First-principles data

Q: What does MACE-MPA-0 (machine-learned potential) give for TaAs2 (tantalum diarsenide) (C2/m)?
A: The mean atomic volume is 18.2 Å^3/atom.

Q: What does r2SCAN meta-GGA give for Ga2GeLaPd (Imm2)?
A: The mean atomic volume is 19.6 Å^3/atom.

Task: estimate the DFT (PBEsol) result for orthorhombic barium metatitanate.
Answer: unit-cell edge length a 3.954 Å, b-axis lattice constant 5.655 Å, lattice parameter c 5.672 Å, mass density 6.106 g cm⁻³, mean nearest-neighbour distance 2.072 Å and mean separation ⟨d⟩ between barium and its 12 closest neighbors 2.821 Å
In experiments on it, a = 3.984, b = 5.674, c = 5.692 Å (diffraction, on the paper's own axes). In experiments on BaTiO3 (tetragonal, P4mm), the density is 6.08 g/cm³ (293 K).

Q: What does HSE06 hybrid DFT give for BCCoSc (Pmm2) (superlattice period 1 + 1)?
A: The K_0 is 168 GPa.

Task: estimate the DFT (PBEsol) result for BCRu2 (P-6m2) (superlattice period 2 + 2).
Answer: mean atomic volume 9.8 Å^3/atom

Q: What does r²SCAN+rVV10 give for Pd2Te (P63/mmc)?
A: The density of states within about 0.4 eV of the Fermi energy is 0.514 states/eV per atom.

Q: What does DFT (PBEsol) give for Ag3Al2Cu3 (Pmm2) (superlattice period 1 + 1)?
A: The density of states within about 0.4 eV of the Fermi energy is 0.309 states/eV per atom, the polycrystalline shear modulus in the Voigt-Reuss-Hill approximation is 42.93 GPa, the Hill Young's modulus E_H is 116.2 GPa, the highest Γ-point phonon frequency of the simulation cell is 295.1 cm⁻¹, the Poisson's ratio from the Hill-averaged bulk and shear moduli is 0.353 and the polycrystalline P-wave velocity is 4.768 km/s.

Task: estimate the EAM (force field) result for CoNiW8 (P4/m) (superlattice period 1 + 1).
Answer: K_0 229 GPa

Q: What does DFT (PBEsol) give for Fe3WZr2 (R-3m)?
A: The heat of formation is -0.24 eV per atom.

Q: What does r2SCAN meta-GGA give for MgTaPtAu (P4/mmm) (2 + 2 superlattice)?
A: The mean atomic volume is 16.6 Å^3/atom.

Q: What does HSE12s give for Pd4Ag2ZnHg (P4/mmm) (1 + 1 superlattice) (remark: doubtful: it relaxed to a cell whose proportions differ from the given one's by over 8%)?
A: The calculated band gap is 0.00 eV.

Task: estimate the DFT (PBEsol) result for NiPtZn6 (P4/nmm) (superlattice period 2 + 2).
Answer: mean atomic volume 13.2 Å^3/atom

Q: What does r2SCAN meta-GGA give for Al2CoNiTi (Pc) (superlattice period 2 + 2) (remark: doubtful: it includes the strain energy of another functional's geometry)?
A: The heat of formation is -0.18 eV per atom.

Task: estimate the r2SCAN meta-GGA result for Cu6GeSi (Pmm2) (superlattice period 1 + 1).
Answer: mass density 8.318 g cm⁻³, mean nearest-neighbour distance 2.531 Å, unit-cell edge length a 4.126 Å, b-axis lattice constant 5.207 Å, lattice parameter c 4.479 Å and mean separation ⟨d⟩ between germanium and its 12 closest neighbors 2.584 Å

Q: What does HSE06 hybrid DFT give for GeNa4O6Si (Cm) (superlattice period 1 + 1)?
A: The harmonic average of the effective mass of holes over crystal directions is 3.663 m0.

Q: What does SCAN give for cubic perovskite strontium metagermanate?
A: The calculated band gap is 0.72 eV.
When it is measured, the band gap is 2.7 eV (cubic perovskite).